First-principles data

Calculations on a (10-11) slab of Co2Ni2Pt (R-3m) (4.4 Å thin film) with DFT (PBEsol) yield a computed band-gap energy of 0.0 eV. With HSE06 hybrid DFT, we obtain for a (100) slab of Pd2Pt8Rh (C2/m) (6.8 Å thin film) a computed band-gap energy of 0.0 eV. With HSE06 hybrid DFT, we obtain for a (100) slab of CrV5W2 (I4/mmm) (6.3 Å thin film) a computed band-gap energy of 0.0 eV. Calculations on a (010) slab of AgIn5 (Cmmm) (13.1 Å thin film) with HSE06 hybrid DFT yield a computed band-gap energy of 0.0 eV. With HSE06 hybrid DFT, we obtain for Ag4AlB2GaS8 (C2) a computed band-gap energy of 3.0 eV. With HSE06 hybrid DFT, we obtain for a (010) slab of Sn2Te5 (C2/m) (6.4 Å thin film) a computed band-gap energy of 0.3 eV. With rev-vdW-DF2, we obtain for CN2Si3W6 (P2) a computed band-gap energy of 0.0 eV. Calculations on SSc6Te4 (C2/m) with r2SCAN+SOC yield a computed band-gap energy of 0.0 eV. Calculations on a (001) slab of IrSbTe (P213) (9.6 Å thin film) with HSE06 hybrid DFT yield a computed band-gap energy of 0.6 eV. Calculations on the (100) surface of CaPdAgSi2 (I-4m2) (6.3 Å film) with HSEsol yield a computed band-gap energy of 0.0 eV. Calculations on HfTa2NbC4 (R3m) with HISS yield a computed band-gap energy of 0.0 eV. Calculations on a (101) slab of Cu2MgZn4 (I4/mmm) (7.7 Å thin film) with HSE06 hybrid DFT yield a computed band-gap energy of 0.0 eV. Calculations on a (110) slab of MnRhSb (F-43m) (8.5 Å thin film) with r2SCAN meta-GGA yield a computed band-gap energy of 0.0 eV. Calculations on a (100) slab of P2W (C2/m) (11.1 Å thin film) with r2SCAN+SOC yield a computed band-gap energy of 0.0 eV. In experiments on bulk P2W (Cmc21), the band gap is 0 eV (a metal, no gap). Calculations on a (101) slab of AlH4Na (I41/a) (4.5 Å thin film) with HISS yield a computed band-gap energy of 6.5 eV. Calculations on 3R-Se2W (R3m) with B3PW91 yield a computed band-gap energy of 1.9 eV. When Se2W (2H, P63/mmc) is measured, the band gap is 1.2 eV (bulk, indirect). With HSE12, we obtain for AsAuKNaO4 (I-4) a computed band-gap energy of 2.3 eV. With HSE06 hybrid DFT, we obtain for the (11-20) surface of GaAl2N2P (P3m1) (5.0 Å film) a computed band-gap energy of 1.8 eV. With DFT-LDA, we obtain for a (101) slab of CuNb2 (I4/mcm) (9.5 Å thin film) a computed band-gap energy of 0.0 eV. Calculations on a (10-10) slab of F3Ir (R-3c) (5.7 Å thin film) with DFT (PBEsol) yield a computed band-gap energy of 0.3 eV. With PBEsol+DMFT, we obtain for a (10-10) slab of Mn5Ni (P-62m) (11.1 Å thin film) a computed band-gap energy of 0.0 eV. Calculations on a (110) slab of Cu5Pd4 (I4/mmm) (17.0 Å thin film) with HSE06 hybrid DFT yield a computed band-gap energy of 0.0 eV. With vdW-DF-cx, we obtain for an ultrathin sheet of Te2Ti3 (I4/mmm) (2L) a computed band-gap energy of 0.0 eV. With DFT (PBEsol), we obtain for a (100) slab of BiInSn (I4mm) (3.6 Å thin film) a computed band-gap energy of 0.0 eV.